| Formula | Symmetry | Case | Theory | Remark | Result | measured |
|---|---|---|---|---|---|---|
| calcium vanadium oxide Ca5VO6 | C2/m | +1% uniaxial strain parallel to [010] | HSE | not the ground state | distance from V to its farthest first-shell neighbor 2.293 Å; strain averaged over the two transverse directions -0.224 % | - |
| MnAl2S2Se2 | P1 | - | HSE | - | largest atomic spin magnetic moment 4.501 Bohr magnetons | - |
| PdAg3Zn4 | P4/mmm | - | DFT-LDA | - | volume per atom 14.3 Å³/atom | - |
| TaW2C2 | Immm | - | HSE | - | computed band gap E_g 0.00 eV | - |
| sodium barium lanthanum bromide NaBaLaBr6 | P3 | - | HSE | - | computed minimum direct band gap 5.150 eV; Voigt–Reuss–Hill shear modulus 12.92 GPa; modulus of elasticity (Hill average) 33.69 GPa; elastic constant C11 42.51 GPa; elastic constant C12 19.29 GPa; elastic constant C13 22.98 GPa | - |
| BaSrLa2Au4Sn4 | C2/m | - | BEEF-vdW | - | density of states within about 0.4 eV of the Fermi energy 0.527 states/eV per atom | - |
| tantalum niobium vanadium nitride Ta3NbV2N6 | P-6 | - | r2SCAN+SOC | - | density of states within about 0.4 eV of the Fermi energy 0.227 states/eV per atom | - |
| TiPdNiSn | F-43m | - | M06-SX | - | computed band gap E_g 0.00 eV | - |
| Cd3HgS2Se2 | R3m | +3% (10-10) biaxial strain, out-of-plane dimension fixed | r²SCAN | - | nearest-neighbor distance averaged over all atoms 2.634 Å; shortest bond length from Cd to its first coordination sphere 2.598 Å; distance from Cd to its farthest first-shell neighbor 2.722 Å | - |
| K2NaH2F | Cm | (001) in-plane biaxial strain of -2.4% | GW (G0W0@r2SCAN) | - | computed minimum direct band gap 6.543 eV | - |
| intermetallic Co6ZnGaPb4 | P6/mmm | - | HSE12s | doubtful: the cell isn't fully relaxed | magnetic moment per atom 0.97 μB per atom | - |
| SnGe3Te4 | Pm-3m | - | r²SCAN | - | volume per atom 28.1 Å³/atom | - |
| ZrTiPd2Cu2In2 | P-4m2 | - | DFT-LDA | doubtful: it includes the strain energy of another functional's geometry | ΔH_f -0.45 eV/atom | - |
| radium palladium bromide RaPdBr6 | R-3m | - | GGA-PBEsol | without LO-TO splitting | ω_max(Γ) 236 cm^-1 | - |
| magnesium zinc selenide MgZn3Se4 | Pm | - | vdW-DF2 | - | computed minimum direct band gap 0.919 eV | - |
| intermetallic MgLaCoAl2 | P4/mmm | - | SevenNet-l3i5 (machine-learned potential) | - | ΔH_f -0.28 eV/atom | - |
| Au2HgSiS3Te | Cm | +0.75% biaxial strain in the (001) plane | B3PW91 | - | volume per atom 27.3 Å³/atom | - |
| Cd3Hg3Se2Te3S | Cm | - | GGA-PBEsol | - | volume per atom 30.7 Å³/atom | - |
| intermetallic HfRh4Zn2Al | P4/mmm | - | DFT-LDA | - | volume per atom 13.6 Å³/atom | - |
| scandium indium nitride ScInN2 | R-3m | 15 GPa | WC | - | volume per atom 11.2 Å³/atom | - |
| intermetallic TiRh3 | Pm-3m | -1.5% uniaxial strain parallel to [111] | BLYP | - | volume per atom 14.8 Å³/atom | unstrained TiRh3 (Pm-3m): volume = 13.96 Å³/atom (diffraction) |
| thallium copper telluride TlCuTe | P4/nmm | - | DFT-LDA | doubtful: it relaxed to a cell whose proportions differ from the given one's by over 8% | volume per atom 23.0 Å³/atom | - |
| rubidium lithium gallium fluoride Rb2LiGaF6 | Fm-3m | - | GGA-PBEsol | - | frequency of the lowest Γ-point optical mode (negative values denote imaginary frequencies) 104.4 cm^-1; average high-frequency dielectric constant 2.304; long-wavelength refractive index n_∞ averaged over polarisation directions 1.518; n_e − n_o 0.000 | - |
| KCdSbBrF5 | P1 | - | SG4 | - | CBM effective mass 1.33 m_e | - |